Simulation summary

Calculations on RhNaRb2F6 [Fm-3m] with PBEsol (remark: without LO-TO splitting) yield a highest zone-center phonon of 542 cm⁻¹. With PET-OMAD-S (machine-learned potential), we obtain for LiAlSi [F-43m] (remark: without LO-TO splitting) a highest zone-center phonon of 372 cm⁻¹. With PBEsol, we obtain for half-Heusler lithium zinc phosphide (at a pressure of 12 GPa) (remark: without LO-TO splitting) a highest zone-center phonon of 457 cm⁻¹. Measurements on LiZnP (F-43m) at ambient pressure find a highest zone-centre phonon of 363 cm⁻¹ (Raman scattering). Calculations on Nowotny–Juza lithium zinc nitride (+3% biaxial strain parallel to (111)) with PBEsol (remark: without LO-TO splitting) yield a highest zone-center phonon of 489 cm⁻¹. With PBEsol, we obtain for Hf2CP [R3m] (remark: without LO-TO splitting) a highest zone-center phonon of 586 cm⁻¹. Calculations on elemental gallium-I (at a pressure of 5 GPa) with r2SCAN (remark: without LO-TO splitting) yield a highest zone-center phonon of 267 cm⁻¹. Experimentally, Ga (Cmce) at ambient pressure has a highest zone-centre phonon of 246 cm⁻¹ (Raman scattering). With PBEsol, we obtain for B1 strontium monotelluride (at a pressure of 2 GPa) (remark: without LO-TO splitting) a highest zone-center phonon of 132 cm⁻¹. With PBEsol, we obtain for VTi2C3 [I4/mmm] (remark: without LO-TO splitting) a highest zone-center phonon of 701 cm⁻¹. With PBE, we obtain for omega-phase titanium (at a pressure of 12 GPa) (remark: without LO-TO splitting) a highest zone-center phonon of 240 cm⁻¹. With PBEsol, we obtain for AlIn2As3 [P-3m1] (remark: without LO-TO splitting) a highest zone-center phonon of 228 cm⁻¹. With PBEsol, we obtain for w-boron nitride (+1.5% [11-20]/[0001] shear strain) (remark: without LO-TO splitting) a highest zone-center phonon of 1117 cm⁻¹. Experiment gives unstrained BN (hexagonal, AA' stacking, P63/mmc) a highest zone-centre phonon of 1366 cm⁻¹ (Raman spectroscopy). With PBEsol, we obtain for AlCuHf2 [P4/mmm] (remark: without LO-TO splitting) a highest zone-center phonon of 291 cm⁻¹. Calculations on CsCl-type GaIr [Pm-3m] with PBE (remark: without LO-TO splitting) yield a highest zone-center phonon of 168 cm⁻¹. With PBEsol, we obtain for TaC2 [P6/mmm] (constrained to the TaB2 lattice) (remark: without LO-TO splitting) a highest zone-center phonon of 433 cm⁻¹. Calculations on WTiN [P3m1] with r2SCAN (remark: without LO-TO splitting) yield a highest zone-center phonon of 597 cm⁻¹. Calculations on cadmoselite (cadmium(II) selenide) (at a pressure of 3 GPa) with PBEsol (remark: without LO-TO splitting) yield a highest zone-center phonon of 201 cm⁻¹. With GFN1-xTB (tight binding), we obtain for Ga2InP2As [P3m1] (remark: without LO-TO splitting) a highest zone-center phonon of 357 cm⁻¹. Calculations on cubic lithium iodide with PBEsol (remark: without LO-TO splitting) yield a highest zone-center phonon of 161 cm⁻¹. Experiment gives LiI (Fm-3m) a highest zone-centre phonon of 144 cm⁻¹ (film, far-infrared transmission). With PBEsol, we obtain for InCu2Y [Fm-3m] (constrained to the YAg2In lattice) (remark: without LO-TO splitting) a highest zone-center phonon of 145 cm⁻¹. With PET-OMat-S+D3(BJ) (machine-learned potential), we obtain for Ga2AlP2N [Cm] (remark: without LO-TO splitting) a highest zone-center phonon of 667 cm⁻¹. Calculations on HfTi2CN2 [I4/mmm] with PBEsol (remark: without LO-TO splitting) yield a highest zone-center phonon of 652 cm⁻¹. Calculations on InAlNSb [R3m] with PBEsol (remark: without LO-TO splitting) yield a highest zone-center phonon of 664 cm⁻¹. Calculations on L12 Pt3Y [Pm-3m] (-1% biaxial strain parallel to (001)) with PET-OMAD-S (machine-learned potential) (remark: without LO-TO splitting) yield a highest zone-center phonon of 205 cm⁻¹. Calculations on D022 titanium trialuminide [I4/mmm] (-0.75% biaxial strain parallel to (001)) with PBE (remark: without LO-TO splitting) yield a highest zone-center phonon of 354 cm⁻¹.